Computed values

Within r2SCAN+D3(BJ), the neutral point defect V_Al (site 2 of 2) in In₅Al₃As₈ (P222, #16) (32-atom cell) is found to have a calculated largest Eg near the Fermi energy of 0.907 eV and a calculated E_gap (HOMO-LUMO) of 0.000 eV.
the (100) La₂TaN₃O surface (Immm, #71) (5.9 Å film) was studied in r2SCAN+rVV10, where its CBM depth below vacuum equals 1.95 eV.
L12 Pd₃Fe was studied in DFT (PBEsol), where its lattice constant a equals 3.827 Å, its ρ equals 11.11 g/cc, its nearest-neighbor distance averaged over all atoms equals 2.706 Å and its average distance between Pd and its 12 nearest neighbours equals 2.706 Å. In the lab, it shows a = 3.849 Å.
Within r2SCAN+rVV10, a sheet of PtSnNb2S8 (Pm) (1 layer) is found to have an electronic density of states near the Fermi level (within about 0.2 eV) of 0.331 states/eV per atom.
the (110) Mo₈Cr surface (I4/mmm, #139) (13.1 Å film) was studied in vdW-DF-C09 (remark: doubtful: it includes the strain energy of another functional's geometry), where its specific surface energy equals 3.40 J/m².
H substituting for O in akimotoite (MgSiO3) (R-3) (1 in 42) was studied in vdW-DF, where its total spin moment ms of the cell equals 1 μB and its maximum atom-resolved spin moment equals 0.320 μB.
LaScP (I4/mmm, #139) was studied in PET-OMat-S (machine-learned potential), where its bulk modulus B equals 68 GPa.
O substituting for F (site 6 of 6) in ZnAs2F12 (P-1) (1 in 36) was studied in rVV10, where its substitutional energy equals 3.25 eV.
Within r2SCAN meta-GGA, CsRbH₂Br₂Cl₂ (C2, #5) is found to have a bulk modulus B of 12 GPa.
the (100) BaMnPF surface (P4/nmm, #129) (7.9 Å film) was studied in r2SCAN+rVV10, where its electronic density of states near the Fermi level (within about 0.2 eV) equals 0.313 states/eV per atom, its DOS spin polarization near EF equals 2.06 % and its maximum atom-resolved spin moment equals 3.613 μB.
the (110) CaLa₂Zn surface (P4mm, #99) (5.2 Å film) was studied in rev-vdW-DF2, where its work function equals 2.89 eV.
the (100) zinc telluride surface (P4₂/mnm, #136) (18.5 Å film) was studied in DFT-LDA (remark: doubtful: it includes the strain energy of another functional's geometry), where its specific surface energy equals 0.27 J/m². Experimentally, ZnTe (F-43m) has a surface energy of 0.56 J/m² ((110) face, fracture energy, fracture experiments).
Within PET-OMAD-S (machine-learned potential), Y₂VIr₃ (R3̄m, #166) is found to have a cell volume per atom of 17.3 A^3/atom.
Within DFT (PBEsol), CoS₂Cl₂ (C2/m, #12) is found to have a formation enthalpy of -0.50 eV per atom.
the (112̄0) PbSb2O6-type manganese(II) antimonate surface (10.4 Å film) was studied in r2SCAN+rVV10, where its net magnetization equals 0.56 μB per atom.
Within r2SCAN meta-GGA, Pt₄Se₃S (Pm3̄m, #221) is found to have a θD^el of 229.5 K.